1. MnFe<sub>4</sub>Pt<sub>2</sub>Pd<sub>3</sub> [Pm]: DFT-r2SCAN (remark: doubtful: it includes the strain energy of another functional's geometry) formation energy -0.27 eV per atom
2. ordered Mg<sub>0.25</sub>Cd<sub>0.25</sub>Hg<sub>0.5</sub>S [Pmm2]: PET-MAD-S 1.6 (machine-learned potential) compression modulus 57 GPa
3. HfWN [Cm]: vdW-DF-C09 computed energy band gap 0.00 eV
4. CoAu2Ag [Pmm2], +1.5% biaxial strain in the (001) plane: DFT-PBE average volume per atom 16.6 A^3/atom
5. SrZrO<sub>3</sub> [P4mm]: DFT-PBEsol (remark: without LO-TO splitting) maximum zone-center phonon frequency (no LO-TO splitting) 565 cm-1
6. 3R-MoSe2 [R3m], +1.5% biaxial strain in the (0001) plane: PBE+D3(BJ) average volume per atom 20.1 A^3/atom
7. LiAgCl<sub>2</sub> [R-3m], +1.6% strain applied along the [1-100] axis: DFT-PBEsol lowest Γ-point phonon frequency excluding acoustic modes (imaginary reported as negative) 79.09 cm-1
8. rutile SnO2 [P42/mnm], +3% uniaxial strain along [001]: GW (G0W0 from PBE) computed E<sub>g</sub> (direct) 2.087 eV; vs observed: unstrained SnO2 (P42/mnm): band gap = 3.5 eV (approximate)
9. Sn2Bi2Se5 [Cm]: DFT-PBE computed energy band gap 0.00 eV
10. HfCoGa [P-62m], -4.5% biaxial strain in the (10-10) plane, other dimensions held: DFT (LDA) DOS near E<sub>F</sub> (about ±0.2 eV) 0.633 states/eV per atom
11. CdZn<sub>5</sub>O<sub>6</sub> [P3m1]: DFT-PBE average volume per atom 13.0 A^3/atom
12. Na6SbBi [P-6m2], on the lattice of Na6AsBi: DFT-PBEsol compression modulus 26 GPa
13. CdZnSi [P-6m2], at a pressure of 12 GPa: PBE+D3(BJ) DOS near E<sub>F</sub> (about ±0.2 eV) 0.326 states/eV per atom
14. Sc5InN6 [C2/m]: DFT-r2SCAN computed energy band gap 0.89 eV
15. WMoO6 [P4/n]: vdW-DF-cx (remark: without LO-TO splitting) maximum zone-center phonon frequency (no LO-TO splitting) 1026 cm-1
16. NbP [I4<sub>1</sub>md], +2% strain applied along the [001] axis: DFT (LDA) strain energy 3.947 meV/atom, uniaxial stress (tension positive) 4.117 GPa
17. InPO<sub>3</sub> [R3m], +1.5% strain applied along the [11-20] axis: HSE06@PBE computed E<sub>g</sub> (direct) 2.067 eV
18. Ta<sub>2</sub>O<sub>5</sub> [Pmmn]: DFT-PBEsol unit cell dimension a 3.845 Å, length of lattice vector b 13.02 Å, length of lattice vector c 3.867 Å, mass density 7.584 g cm⁻³, mean nearest-neighbour distance 1.930 Å, shortest Ta–X distance (X in the first shell) 1.903 Å; vs observed: Ta2O5 (phase not stated): density = 8.311 g/cm³
19. CoNiSi<sub>2</sub> [Pmm2], -0.5% strain applied along the [001] axis: DFT-PBEsol DOS near E<sub>F</sub> (about ±0.2 eV) 0.400 states/eV per atom, mean Fermi velocity ⟨v<sub>F</sub>⟩ 3.720 10⁵ m/s, electron spin polarization in an energy window around E<sub>F</sub> -22.25 %, highest spin magnetic moment among all atomic sites 0.280 μB, strain energy 0.317 meV/atom, uniaxial stress (tension positive) -1.756 GPa
20. Li2SbNbO6 [R-3]: DFT-PBE elastic constant C<sub>13</sub> 97.61 GPa, elastic constant C<sub>33</sub> 254.4 GPa, elastic constant C<sub>44</sub> 112.8 GPa, polycrystalline Poisson's ratio ν (Hill average) 0.220, speed of sound (longitudinal, polycrystalline) 7.379 km s⁻¹, aggregate shear-wave velocity V<sub>S</sub> 4.419 km s⁻¹
21. Zn3MoN4 [Pm]: DFT-r2SCAN energy difference ΔE with respect to the Pmn21 ordered configuration 168.4 meV/atom
22. BaCuAlH<sub>6</sub> [F-43m]: DFT-PBEsol formation energy -0.18 eV per atom
23. rhombohedral GeTe: PBEsol0 computed E<sub>g</sub> (direct) 1.625 eV
24. Ca2LaSiP [P4mm]: DFT-PBEsol DOS near E<sub>F</sub> (about ±0.2 eV) 0.170 states/eV per atom
25. ZrCl, sheet: DFT-PBEsol lowest Γ-point phonon frequency excluding acoustic modes (imaginary reported as negative) 78.89 cm-1
26. ordered Cs<sub>0.5</sub>Li<sub>0.5</sub>TaO<sub>3</sub> [P4/mmm]: DFT-PBE average volume per atom 13.3 A^3/atom
27. CrFe3 [P4/mmm]: LAK (remark: doubtful) total magnetic moment per atom 1.42 μB per atom
28. 3C-SiC, +1.5% [110] uniaxial strain, lateral dimensions fixed: GW (G0W0 from PBEsol) computed E<sub>g</sub> (direct) 5.419 eV; vs observed: unstrained SiC (3C, F-43m): smallest direct gap = 6.0 eV (298 K)
29. ordered Sn<sub>0.25</sub>Ge<sub>0.25</sub>Si<sub>0.5</sub>O<sub>2</sub> [Pmmm], +1.5% [100]/[001] shear strain: PBE0@PBE computed energy band gap 4.40 eV
30. ordered Mg<sub>0.25</sub>Zn<sub>0.75</sub>O [Cm], Cm configuration, 46% heteroatomic pairs: PBE0@PBE computed energy band gap 3.80 eV; vs observed: Mg0.25Zn0.75O (alloy, P63mc): band gap = 3.83 eV (film, optical absorption)
31. ordered W<sub>0.25</sub>Mo<sub>0.75</sub>S<sub>2</sub> [Cm], +1.5% [001] uniaxial strain, lateral dimensions fixed: HSE03 computed energy band gap 1.17 eV
32. Al3PAs2 [Imm2]: DFT-PBEsol (remark: doubtful) electron effective mass m* 0.31 mₑ